{"compound": "zirconium silicide Zr3Si2", "space_group": "P4/mbm, tetragonal", "system": "(310) facet", "method": "DFT (r2SCAN)", "work function Φ [eV]": 3.78}
{"compound": "HfPdGe", "space_group": "P21/m", "system": "(113) surface", "method": "DFT (r2SCAN)", "work function Φ [eV]": 4.41}
{"compound": "Cu-Ag compound Cu7Ag", "space_group": "P4/mmm, tetragonal", "system": "(104) facet", "method": "DFT (r2SCAN)", "work function Φ [eV]": 4.75}
{"compound": "vanadium chromium carbide V2Cr2C3", "space_group": "C2/m, monoclinic", "system": "(201) facet", "method": "DFT (r2SCAN)", "work function Φ [eV]": 4.12}
{"compound": "YHf2N3", "space_group": "C2/m", "system": "(10-1) surface", "method": "DFT (r2SCAN)", "work function Φ [eV]": 1.72}
{"compound": "Ti-Nb-Mo compound Ti5Nb2Mo5", "space_group": "C2/m, monoclinic", "system": "(110) facet", "method": "DFT (r2SCAN)", "work function Φ [eV]": 3.60}
{"compound": "chromium aluminum carbide Cr3Al2C", "space_group": "P4_132, cubic", "system": "(110) facet, nonmagnetic calculation", "method": "DFT (r2SCAN)", "work function Φ [eV]": 4.36}
{"compound": "TcFe8", "space_group": "Fmmm", "system": "(110) surface", "method": "DFT (r2SCAN)", "work function Φ [eV]": 4.11}
{"compound": "nickel boride Ni3B", "space_group": "Pnma, orthorhombic", "system": "(111) facet, nonmagnetic calculation", "method": "DFT (PBEsol)", "work function Φ [eV]": 4.84}
{"compound": "Sr-Pd-Cd compound SrPdCd4", "space_group": "Pmma, orthorhombic", "system": "(101) facet", "method": "DFT (r2SCAN)", "work function Φ [eV]": 3.26}
{"compound": "Pa-Ti-Tc compound PaTiTc2", "space_group": "Fm-3m, cubic", "system": "(211) facet", "method": "DFT (r2SCAN)", "work function Φ [eV]": 3.44}
{"compound": "Fe4Ga13", "space_group": "C2/m", "system": "(100) surface", "method": "DFT (r2SCAN)", "work function Φ [eV]": 4.27}
{"compound": "hafnium zirconium germanide Hf3Zr2Ge3", "space_group": "P6_3/mcm, hexagonal", "system": "(11-22) facet", "method": "DFT (r2SCAN)", "work function Φ [eV]": 3.78}
{"compound": "6H-SrIrO3", "space_group": "C2/c", "system": "(130) surface", "method": "DFT (r2SCAN)", "work function Φ [eV]": 4.53, "experiment": "SrIrO3 (orthorhombic perovskite, Pnma): work function 5.3 eV (film, XPS secondary electron cut-off)"}
{"compound": "hafnium antimonide Hf5Sb3", "space_group": "P6_3/mcm, hexagonal", "system": "(21-30) facet", "method": "DFT (r2SCAN)", "work function Φ [eV]": 4.20}
{"compound": "Sc5S2", "space_group": "C2/c", "system": "(100) surface", "method": "r²SCAN+rVV10", "work function Φ [eV]": 3.43}
{"compound": "LiPdCd3", "space_group": "Cmcm", "system": "(001) surface", "method": "DFT (r2SCAN)", "work function Φ [eV]": 3.96}
{"compound": "Ca-Lu-Co compound CaLu2Co9", "space_group": "R-3m, rhombohedral", "system": "(01-15) facet", "method": "DFT (r2SCAN)", "work function Φ [eV]": 3.41}
{"compound": "potassium silver telluride KAg2Te2", "space_group": "P2_1/m, monoclinic", "system": "(102) facet", "method": "r²SCAN+rVV10", "work function Φ [eV]": 4.28}
{"compound": "Co-Ni-Al compound CoNiAl2", "space_group": "P4/mmm, tetragonal", "system": "(111) facet", "method": "DFT (r2SCAN)", "work function Φ [eV]": 4.67}
{"compound": "Cu-Al compound Cu4Al3", "space_group": "R-3, rhombohedral", "system": "(10-10) facet", "method": "DFT (r2SCAN)", "work function Φ [eV]": 4.65}
{"compound": "Nb-Ru compound Nb4Ru", "space_group": "C2/m, monoclinic", "system": "(40-1) facet", "method": "DFT (r2SCAN)", "work function Φ [eV]": 4.52}
{"compound": "Nb-W compound Nb4W5", "space_group": "I4/mmm, tetragonal", "system": "(107) facet", "method": "DFT (r2SCAN)", "work function Φ [eV]": 4.49}
{"compound": "FePd5", "space_group": "Cmmm", "system": "(151) surface", "method": "DFT (r2SCAN)", "work function Φ [eV]": 4.80}